DFT results

Crystal & Symmetry & System & experiment & Method & Formation enthalpy [eV/atom] \\
\hline
A15 V3Ga & Pm-3n & - & - & DFT (r2SCAN) & -0.25 \\
CuLi$_{2}$O$_{2}$ & Immm, no. 71 & - & formation enthalpy -778.2 kJ/mol, or -1.613 eV/atom (powder, 298 K, oxide melt drop solution calorimetry) & hybrid DFT (HSE06) & -1.49 \\
RbAu & P42/nmc & - & - & DFT (r2SCAN) & -0.30 \\
SiO$_{2}$ & I4$_{1}$32, no. 214 & - & SiO2 (phase not stated): formation enthalpy -910.9 kJ/mol (298 K) & DFT (r2SCAN) & -2.83 \\
TlPbF6 & Amm2 & - & - & DFT (r2SCAN) & -2.06 \\
FeSbO$_{4}$ & P2/c, no. 13 & - & - & DFT (r2SCAN) & -1.54 \\
PdLi$_{6}$Br$_{8}$ & I4/mmm, no. 139 & spin polarization neglected & - & r2SCAN+rVV10 & -1.44 \\
NaLa2VO6 & P21/c & no spin & - & DFT (r2SCAN) & -3.12 \\
galena (PbS) & Fm-3m & - & formation enthalpy -100 kJ/mol (298 K) & DFT (PBE) & -0.55 \\
MgFeO$_{4}$H$_{4}$ & P$\bar{3}$m1, no. 164 & - & - & r2SCAN+rVV10 & -1.52 \\
CrTi2O6 & C2/c & - & - & DFT (PBE) & -2.62 \\
Rb4RaU3O12 & Cm & no spin & - & r2SCAN+rVV10 & -2.99 \\
RhCr$_{3}$N & Pm$\bar{3}$m, no. 221 & - & - & DFT (r2SCAN) & -0.34 \\
AgTe & Pmmn, no. 59 & - & - & DFT (r2SCAN) & -0.04 \\
PN$_{2}$H & C2, no. 5 & - & - & DFT (PBE) & -0.31 \\
Pt$_{2}$PdZnO$_{6}$ & Cmmm, no. 65 & - & - & DFT (r2SCAN) & -0.86 \\
CoCeSi$_{2}$ & Cmcm, no. 63 & - & - & DFT (r2SCAN) & -0.73 \\
CaSiN$_{2}$ & P2$_{1}$2$_{1}$2$_{1}$, no. 19 & - & - & hybrid DFT (HSE06) & -1.29 \\
Cd$_{3}$YCsTe$_{5}$ & R3m, no. 160 & - & - & DFT (r2SCAN) & -0.99 \\
NiCdF$_{4}$ & P2$_{1}$/c, no. 14 & - & - & r2SCAN+U & -2.37 \\
Nb$_{2}$K$_{2}$F$_{11}$ & I4/mmm, no. 139 & - & - & DFT (r2SCAN) & -3.28 \\
KMo2O5 & Cmmm & - & - & r2SCAN+U & -2.02 \\
Cs3NiO2(O2)2 & P-1 & - & - & r2SCAN+U & -1.11 \\
Cr$_{4}$Fe$_{2}$TeS$_{7}$ & R3m, no. 160 & - & - & DFT (r2SCAN) & -0.82 \\
pyrite-type RhSe$_{2}$ & Pa$\bar{3}$, no. 205 & - & - & DFT (PBE) & -0.40 \\
IrSBr$_{5}$ & Cc, no. 9 & - & - & r2SCAN+rVV10 & -0.26 \\
Ni$_{2}$F$_{7}$ & Cm, no. 8 & - & - & r2SCAN+U & -1.55 \\
CrFe$_{4}$O$_{8}$ & R3m, no. 160 & - & - & r2SCAN+U & -1.66 \\
Bi$_{2}$ZnBa$_{2}$ & Ibam, no. 72 & - & - & r2SCAN+rVV10 & -0.94 \\
LiYSbH & P-6m2 & - & - & DFT (PBE) & -0.78 \\
Dy$_{4}$Ba$_{3}$O$_{9}$ & R32, no. 155 & - & - & hybrid DFT (HSE06) & -3.28 \\
Al$_{3}$Ca$_{2}$O$_{6}$ & I$\bar{4}$3m, no. 217 & - & - & DFT (r2SCAN) & -3.16 \\